HSE06 predicts that Zn₂SnSiAs₄ (I4̄2m, no. 121) (pressure: 1 GPa) has a lattice constant a of 5.683 Å, a lattice constant c of 11.45 Å, a density of 5.187 g/cm³, a mean distance to the nearest neighbour of 2.418 Å, a shortest distance from Zn to its first shell of neighbours of 2.445 Å and a longest distance from Zn to its first shell of neighbours of 2.445 Å.
HISS+SOC predicts that InAl3AsBi3 (Amm2) (on the lattice of InAl3AsSb3) (remark: doubtful: the gap is so narrow that the bands may be crossed or inverted) has a calculated smallest direct gap of 0.096 eV.
HSE06 predicts that HgZn₅S₄Te₂ (R3, no. 146) has a calculated band gap of 1.5 eV.
r2SCAN predicts that Lu2HfO5 (Cmcm) has a volume of 15 Å³/atom.
HSE06 predicts that KLi6BiO6 (R-3m) has a calculated band gap of 3.2 eV.
HSE06 gives AlN (uniaxially strained by +2% along [0001], zero transverse strain) a calculated smallest direct gap of 5.516 eV. Measurements on unstrained AlN (2H wurtzite, P63mc) find a band gap of 6.3 eV (direct).
vdW-DF-cx+U gives MgZnCuInS₄ (I4̄, no. 82) (+2.25% [001]/[110] shear strain) a calculated band gap of 1.6 eV.
HSE06 predicts that Rb₃I₂Cl (Cmcm, no. 63) has a density of 3.236 g/cm³, a mean distance to the nearest neighbour of 3.519 Å, a lattice constant a of 15.02 Å, a lattice constant b of 8.587 Å, a lattice constant c of 8.686 Å and a mean distance from I to its 6 nearest neighbours of 3.675 Å.
PBEsol gives RbVOCl₄ (C2, no. 5) a volume of 25 Å³/atom.
HSE06 gives HfRuCoGa (F4̄3m, no. 216) (remark: without LO-TO splitting) a highest zone-center phonon of 242 cm-1.
HISS+SOC predicts that MgHg₄Se₄Te (I4̄m2, no. 119) (+1.2% isotropic strain within the (001) plane) has a calculated band gap of 0.4 eV.
revTPSS gives Zn₂HgSTe₂ (Imm2, no. 44) (remark: doubtful: it includes the strain energy of another functional's geometry) a formation energy of -0.3 eV/atom.
HISS predicts that Rh₅Ge₃ (Cmmm, no. 65) (constrained to the Rh₅Sn₃ lattice) has a calculated band gap of 0.0 eV. In experiments on unstrained Rh5Ge3 (Pbam), the band gap is 0 eV (a metal, no gap).
HSE06 gives NbTiSi (I4/mmm, no. 139) a volume of 16 Å³/atom.
HSE06+D3(BJ) gives Zr₃S₃Se₂Te (P3m1, no. 156) (remark: without LO-TO splitting) a highest zone-center phonon of 351 cm-1.
PBEsol gives Ti₃Zr (P6̄m2, no. 187) a resistivity times mean free path, ρλ (in the basal plane) of 13.35 10⁻¹⁶ Ω m² and a resistivity times mean free path, ρλ (along c) of 21.38 10⁻¹⁶ Ω m².
r²SCAN+rVV10 gives CuC₂N₂S₂ (P1̄, no. 2) a volume of 17 Å³/atom. Measurements on it find a volume of 17.25 Å³/atom (300 K, diffraction).
LDA predicts that Nb₂CoAl₈ (P4/mmm, no. 123) has a volume of 15 Å³/atom.
r2SCAN gives CoB (Pnma) (+3% biaxial strain in the (010) plane, other dimensions held) a lowest optical phonon at the zone centre (negative if imaginary) of 162.1 cm⁻¹.
r²SCAN+rVV10 gives BiHBr₂ (P6₃/mmc, no. 194) a formation energy of -0.5 eV/atom.
r2SCAN gives CoNiAl₂ (Cm, no. 8) a formation energy of -0.5 eV/atom.
PBEsol gives Al₂B₃As₃Sb₂ (Imm2, no. 44) (pressure: 8 GPa) a density of states within about 0.2 eV of the Fermi level of 0.234 states/eV per atom.
r2SCAN gives EuPtSn₂Si (I4mm, no. 107) a density of states within about 0.2 eV of the Fermi level of 0.423 states/eV per atom, a spin polarisation near the Fermi level of 38.73 %, a shear modulus (Hill average) of 34.35 GPa, a Young's modulus (Hill average) of 90.51 GPa, an elastic constant C11 of 124.1 GPa and an elastic constant C12 of 52.25 GPa.
HISS+SOC predicts that Fr₂CuAgTiSe₄ (C222, no. 21) has a calculated band gap of 2.5 eV.